With OFR2, we obtain for cubic Hf3N4 in I-43d a computed minimum direct energy gap of 1.15 eV. Measurements on Hf3N4 (I-43d) find a band gap of 1.8 eV (cubic (c-Hf3N4)).
With r2SCAN+rVV10, we obtain for In2Li2GeSe6 in No. 9 a formation energy per atom of -0.82 eV/atom.
Calculations on gold(III) chloride in No. 14 with PET-MAD (a learned potential that was trained on r2SCAN), at its own relaxed structure and not DFT's yield a mean atomic volume of 27.2 Å3/atom. Measurements on it find a volume of 26.81 Å³/atom (diffraction).
With PET-MAD (a learned potential that was trained on r2SCAN), at its own relaxed structure and not DFT's, we obtain for cotunnite (PbCl2) in Pnma a mean atomic volume of 26.9 Å3/atom. When it is measured, the volume is 25.91 Å³/atom (diffraction).
With revTPSS, we obtain for β-potassium sulfate a mean atomic volume of 16.0 Å3/atom. As measured, it has a volume of 15.17 Å³/atom (15 K, diffraction).
With r2SCAN+D4, we obtain for hambergite (Be2BO4H) a cell length a of 4.418 Å, a b of 9.697 Å and a cell parameter along the c axis of 12.067 Å. Measurements on it find a = 4.434, b = 9.754, c = 12.231 Å (diffraction, on the paper's own axes).
Calculations on chalcopyrite manganese germanium diarsenide with HSE06+D3 yield a mean atomic volume of 22.9 Å3/atom.
With AM05, we obtain for L12 Pd3Fe in No. 221 a cell length a of 3.822 Å. As measured, it has a = 3.848 Å (L1_2).